Calculated properties

r2SCAN meta-GGA gives NbMoN(001) surface (P4/nmm) an Ead of H using r²SCAN of -0.12 eV, an OH adsorption energy using the regularized-restored SCAN (r²SCAN) functional of -0.842 eV and a r²SCAN adsorption energy difference ΔE_H − ΔE_OH of 0.72 eV.
r2SCAN meta-GGA predicts that TiBe8Sn7As12P4(012) surface (P1) has a γ_surf of 0.9 J/m^2.
rev-vdW-DF2 predicts that 1T-titanium diselenide has a ΔHf of -1.1 eV/atom.
r2SCAN meta-GGA gives Y2Cu2Zn (Immm) (remark: the magnetic order is undecided) a maximum magnetic moment on an individual atom of 0.07 μB, a saturation magnetic polarisation Js of 0.04 T, an absolute spin polarisation at the Fermi level of 27 % and an energy change from FM to the most stable non-FM ordering of 2 meV per magnetic atom.
RPBE predicts that HfGe(210) surface (Pnma) has an E_ads(H) from RPBE of 0.03 eV.
the study of a defect in HSE06 (with r2SCAN's lattice and size correction) predicts that a Sc substitutional on Mg (Sc_Mg) in wolframite-type magnesium molybdate (P2/c) has a depth of the defect donor level from the conduction band edge (HSE06 hybrid functional) of 0.60 eV and a HSE06-calculated depth ΔE of the deepest defect level from the closer of Ec and Ev of 0.60 eV.
r2SCAN meta-GGA predicts that HgV4O10 (C2/m) has a ΔHf of -2.3 eV/atom.
r2SCAN meta-GGA predicts that Zr2Zn2In (P4/mbm) has a Wulff-averaged surface energy of 1.59 J/m^2, a dominant facet family's share of the equilibrium crystal shape (ECS) area of 31 %, a particle flatness (Wulff model) of 1, an elongation ratio of the Wulff shape of 1.06, a sphericity of the Wulff shape of 0.96 and an energy of formation for a particle 5 nanometres in size of -0.132 eV/atom.
r2SCAN meta-GGA gives Ir7WN16 (P1) a compression modulus of 358 GPa.
a calculation of effective masses (r2SCAN on HSE06+D3's structure, without spin-orbit coupling) gives wurtzite-stannite Cu2ZnGeS4 (Pmn21) a m*_DOS,e of 0.22 m_e, a hole DOS mass of 1.13 m_e, an avg. mh* of 0.89 m_e, a closest approach in energy of the next band to the lowest conduction band in the vicinity of the CBM of 0.36 eV, an effective electron mass mn* in the direction of lowest mass of 0.21 m_e and an effective electron mass mn* in the direction of largest mass of 0.28 m_e.
r2SCAN meta-GGA gives Ta3NbV4O20 (Pm) a ΔHf of -2.8 eV/atom.
r2SCAN meta-GGA gives BiThTe(101) surface (P4/nmm) a work function of 4.0 eV.
r2SCAN+rVV10 predicts that CaMgBi (P4/nmm) (remark: the magnetic order is undecided) has a net magnetization of 0.3 μ_B/atom.
r2SCAN meta-GGA gives Co8Ni23Pd (P4/mmm) a ρ_calc of 9.28 g/cm³, an energy above the lowest-energy combination of other phases of 38 meV atom⁻¹, a cohesive energy per atom of 4.63 eV/atom and a DOS(EF) of 0.97 per eV per atom.
r2SCAN meta-GGA predicts that HfTi4N (C2/c) has a net magnetization of 0.0 μ_B/atom.
r2SCAN meta-GGA predicts that CaMn4O8 (P2_1/c) has a cell volume per atom of 11 Å³/atom.
HSE06+D3 predicts that SbSiTe3 (P-31m) has a theoretical energy gap of 0.5 eV. Experiment gives SbSiTe3 (R-3) a band gap of 0.6 eV (powder, optical absorption edge).
r2SCAN+rVV10 gives CoHF3 (P21/c) a shear modulus of 28 GPa and an elastic modulus (E) of 73 GPa.
r2SCAN meta-GGA predicts that SrMg2Au (Cmcm) has a shear modulus of 21 GPa and an elastic modulus (E) of 53 GPa.
r2SCAN+rVV10 gives MgBe2Te3(010) surface (Cc) a γ_surf of 0.5 J/m^2.
r2SCAN meta-GGA predicts that SmHf2Rh3 (P4/mmm) has a ΔHf of -0.9 eV/atom.
HSE06 hybrid DFT gives HgIn4Te3 (P2/c) a theoretical energy gap of 0.0 eV.
r2SCAN meta-GGA gives Ti3N2H (P-3m1) a ΔHf of -1.5 eV/atom.
r2SCAN meta-GGA gives Ca2TiO4 (P4_122) a ΔHf of -3.3 eV/atom.